Calculated properties

r²SCAN gives Al2NP [Pmn21] (biaxially strained by -2% in the (001) plane) a volume of 14 Å³/atom.
PBEsol gives lime (CaO) (biaxially strained by -1% in the (110) plane) a volume of 13 Å³/atom. In the lab, unstrained CaO (Fm-3m) shows a volume of 13.91 Å³/atom (diffraction).
rev-vdW-DF2 gives In2GaN2As [P3m1] a volume of 18 Å³/atom.
SevenNet-l3i5+D3(BJ) (machine-learned potential) predicts that Cs2AgTlCl5F [I4mm] has a volume of 28 Å³/atom.
Stillinger-Weber (force field) gives ordered Hg0.25Zn0.75S [R3m] a volume of 21 Å³/atom.
HSE06 gives the Ni-In-Cu compound NiIn4Cu2 [I4/mmm] a volume of 18 Å³/atom.
MACE-MPA-0 (machine-learned potential) gives calcium tantalum oxide (CaTaO3) [P4/mbm] a volume of 13 Å³/atom.
MACE-MPA-0 (machine-learned potential) predicts that Cu3Au-type Pt3Mg has a volume of 15 Å³/atom. In the lab, Pt3Mg (P4/mmm) shows a volume of 14.00 Å³/atom (diffraction).
r²SCAN predicts that ordered Cd0.5Mg0.5Se0.25Te0.75 [P3m1] has a volume of 33 Å³/atom.
PBEsol gives ordered GaP0.4As0.4Sb0.2 [R3m] (under 6 GPa pressure) a volume of 21 Å³/atom.
r²SCAN+rVV10+SOC gives Pb3ZnSTeSe2 [Amm2] a volume of 29 Å³/atom.
PBEsol gives the Y-Ir-Sn compound YIr2Sn [I4/mmm] a volume of 18 Å³/atom.
PBEsol predicts that Ta2W2MoN5 [P3m1] has a volume of 10 Å³/atom.
r²SCAN gives yttrium scandium indium nitride (YSc2In2N5) [R-3m] (biaxially strained by -1.5% in the (0001) plane) a volume of 12 Å³/atom.
LAK gives Cs2PtI2Br2 [Pmm2] a volume of 47 Å³/atom.
revTPSS predicts that the Li-Mg-Pd-Sn compound LiMgPdSn [F-43m] has a volume of 17 Å³/atom. Experimentally, it has a volume of 16.54 Å³/atom (diffraction).
HSE06+D3 predicts that Hf2ZrSSe5 [Cm] has a volume of 25 Å³/atom.
PBEsol gives ordered MnIn0.5Ga0.5 [P4/mmm] a volume of 14 Å³/atom.
MACE-MPA-0 (machine-learned potential) gives CdAg6Al [P-6m2] a volume of 18 Å³/atom.
r²SCAN+D4 gives rubidium magnesium thallium fluoride (RbMgTlF4) [I4mm] (biaxially strained by +2.4% in the (001) plane) a volume of 17 Å³/atom.
PBEsol predicts that ordered Cd0.8Zn0.2S0.2Te0.8 [R3m] (biaxially strained by -1.5% in the (11-20) plane) has a volume of 30 Å³/atom.
GFN1-xTB (tight binding) predicts that tantalum vanadium carbide (TaV3C4) [Pm-3m] has a volume of 8 Å³/atom.
SCAN gives scandium silver silicide (Sc2AgSi2) [P4/mbm] a volume of 18 Å³/atom.
r²SCAN gives BaCdOPo [P63mc] (biaxially strained by +0.75% in the (10-10) plane) a volume of 30 Å³/atom.